Within PBEsol, C11b Hf<sub>2</sub>Cu (under biaxial strain of +1.6% in the (001) plane, other dimensions fixed) is found to have a N(E) within ~0.2 eV of E<sub>F</sub> of 0.556 states/eV per atom, an avg. Fermi velocity v<sub>F</sub> of 3.802 10⁵ m/s, a strain energy of 7.901 meV per atom and an average in-plane normal stress (+ tensile, − compressive) of 4.379 GPa.
Hf<sub>2</sub>Ag in I4/mmm, #139 was studied in AM05, where its N(E) within ~0.2 eV of E<sub>F</sub> equals 0.411 states/eV per atom and its avg. Fermi velocity v<sub>F</sub> equals 4.741 10⁵ m/s.
MoNiCu in P3m1, #156 was studied in PBE, where its N(E) within ~0.2 eV of E<sub>F</sub> equals 1.133 states/eV per atom and its avg. Fermi velocity v<sub>F</sub> equals 3.728 10⁵ m/s.
MgAgHgSn in F-43m was studied in PBE, where its N(E) within ~0.2 eV of E<sub>F</sub> equals 0.487 states/eV per atom and its avg. Fermi velocity v<sub>F</sub> equals 10.30 10⁵ m/s.
CoBC in P-6m2, #187 was studied in PBEsol, where its N(E) within ~0.2 eV of E<sub>F</sub> equals 1.033 states/eV per atom, its spin polarization near E<sub>F</sub> equals -87.54 % and its highest spin magnetic moment among all atomic sites equals 1.593 Bohr magnetons.
Within BLYP, a sheet of MoReTe4 (+2.4% uniaxial strain along a shortest lattice vector) is found to have a N(E) within ~0.2 eV of E<sub>F</sub> of 0.398 states/eV per atom.
BaMn<sub>2</sub>P<sub>2</sub> in P-3m1, #164 was studied in LDA, where its N(E) within ~0.2 eV of E<sub>F</sub> equals 0.781 states/eV per atom, its spin polarization near E<sub>F</sub> equals -9.47 % and its highest spin magnetic moment among all atomic sites equals 1.415 Bohr magnetons. In experiments on BaMn2P2 (ThCr2Si2-type tetragonal, I4/mmm), the ordered moment is 4.2 μB (powder, for Mn, neutron diffraction).
Within PW91, Ir<sub>2</sub>GeSi in Pmn2<sub>1</sub>, #31 is found to have a N(E) within ~0.2 eV of E<sub>F</sub> of 0.514 states/eV per atom.
Within LDA, hcp Au (ε<sub>biax</sub> = -1.6% in the (11-20) plane) is found to have a N(E) within ~0.2 eV of E<sub>F</sub> of 0.321 states/eV per atom and an avg. Fermi velocity v<sub>F</sub> of 11.91 10⁵ m/s.
RuFe<sub>2</sub>Co in P4/mmm, #123 was studied in PBE, where its N(E) within ~0.2 eV of E<sub>F</sub> equals 1.216 states/eV per atom, its spin polarization near E<sub>F</sub> equals -3.00 % and its highest spin magnetic moment among all atomic sites equals 2.788 Bohr magnetons.
WMoGe<sub>2</sub>Si<sub>2</sub> in Amm2, #38 (ε<sub>biax</sub> = +0.5% in the (001) plane) was studied in PBE (remark: doubtful), where its N(E) within ~0.2 eV of E<sub>F</sub> equals 0.150 states/eV per atom.
TiPdGe2 in Pmn21 was studied in SCAN, where its N(E) within ~0.2 eV of E<sub>F</sub> equals 0.317 states/eV per atom.